DFT results

Formula; Space group; Case; measured; Theory; Remark; Result
hcp Zn (10-10); P63/mmc; 9.1 Å film; Zn (P63/mmc): work function = 4.31 eV (293 K, photoelectric threshold); RPBE; -; work function 4.1 eV
Cu2WS4; -; sheet; -; r²SCAN; -; "calculated largest energy gap near the Fermi level 1.768 eV; calculated E_LUMO − E_HOMO 1.768 eV"
PtSeTe (11-20); P3m1; 5.9 Å film; -; GGA-PBEsol; -; work function 5.1 eV
In2AlN3; P3m1; V_N⁰ (next to 3 Al and 1 In), 24-atom cell; -; r²SCAN; doubtful: the moment doesn't fit the electron count, so bands are partly filled on this k-mesh; "calculated largest energy gap near the Fermi level 1.248 eV; calculated E_LUMO − E_HOMO 0.000 eV"
Ti2SiGe; Pmmm; In_Si, 1 in 8; -; GGA-PBE; -; DOS near E_F (about ±0.4 eV) 0.680 states/eV per atom
Bi2Sb4Te5Se4; -; ultrathin sheet; -; GGA-PBEsol; -; E_f -0.2 eV atom⁻¹
InAlN2 (11-20); P3m1; 6.6 Å film; -; GGA-PBE; -; ionization energy 5.3 eV
rutile VO2; P42/mnm; -; volume = 9.77 Å³/atom (diffraction); GGA-PBEsol; -; volume per atom 10 Å³/atom
TaNb3O8; Cmmm; (010) surface, 10.4 Å film; -; r²SCAN; -; work function 3.7 eV
PtPdSe4 (010); P21/c; 11.6 Å film; -; revPBE; -; work function 4.9 eV
Ta2WNb3C3N3; P31m; -; -; r²SCAN+rVV10; -; calculated energy band gap 0.0 eV
Sc4Se3Te3; -; V_Se⁰ (6-fold site) in a sheet, 20-atom cell; -; HSE06; doubtful; calculated largest energy gap near the Fermi level 0.739 eV
BaSrPt2Sb6; Amm2; -; -; MACE-MPA-0 (machine-learned potential); -; volume per atom 28 Å³/atom
MgSnSTe (11-20); R3m; 6.1 Å film; -; GGA-PBE; doubtful: it includes the strain energy of another functional's geometry; surface energy σ 0.2 J/m2
ZrO2; P42/nmc; (100) surface, 9.0 Å film; bulk ZrO2 (tetragonal, P42/nmc): band gap = 5.8 eV; LAK; -; calculated energy band gap 3.5 eV
rocksalt LiF; -; Li_i⁰, 54-atom cell, Li-rich; -; LDA; doubtful: it includes the strain energy of another functional's geometry; formation energy E_f 4.8 eV
PdMg3 (111); Pm-3m; 9.6 Å film; -; LDA; doubtful: it includes the strain energy of another functional's geometry; surface energy σ 1.0 J/m2
ScVGe4; F222; -; -; SevenNet-0 (machine-learned potential); -; E_f -0.3 eV atom⁻¹
Pb4S3O; -; sheet; -; GGA-PBEsol; -; E_vac − E_CBM 3.1 eV
Mg3Ru2 (001); P4132; 7.0 Å film; -; GGA-PBEsol; -; DOS near E_F (about ±0.2 eV) 0.530 states/eV per atom
K2PdO2 (010); Immm; 7.9 Å film; -; r²SCAN; -; ionization energy 2.2 eV
GeSiCSn (11-20); R3m; 5.7 Å film; -; GGA-PBE; -; surface energy σ 1.1 J/m2
WMo3; Immm; (010) surface, 8.9 Å film; -; r²SCAN; -; work function 4.7 eV
InCu3O2; R-3m; (0001) surface, 6.5 Å film; -; LDA; -; ionization energy 5.0 eV
ilmenite-type ZnGeO3; R-3; In substituting for Zn, 1 in 8; -; LDA; doubtful: it includes the strain energy of another functional's geometry; substitution energy E_sub 1.6 eV
In2CN; R-3m; -; -; GGA-PBE; -; "DOS near E_F (about ±0.2 eV) 0.444 states/eV per atom; average Fermi velocity 4.888 10⁵ m/s"
LuGa3; Pm-3m; Lu_Ga⁰, 32-atom cell; -; GGA-PBEsol; -; DOS near E_F (about ±0.4 eV) 0.362 states/eV per atom
Zr5CN4 (110); I4/mmm; 6.9 Å film; -; GGA-PBE; -; work function 2.5 eV
B2 RuAl; -; -; volume = 13.39 Å³/atom (diffraction); PET-OMat-S (machine-learned potential); -; volume per atom 14 Å³/atom
InGaS3 (010); Cm; 7.7 Å film; -; GGA-PBE; -; "average nearest-neighbor distance 2.301 Å; height difference between the highest and lowest nuclei in the film 7.550 Å; separation of the closest pair of atoms 2.206 Å"
Ti3Nb2C2N3; Imm2; -; -; GGA-PBEsol; -; DOS near E_F (about ±0.4 eV) 0.388 states/eV per atom
HfPt2S6; P-31m; -; -; SCAN; -; average electron effective mass 1.10 m₀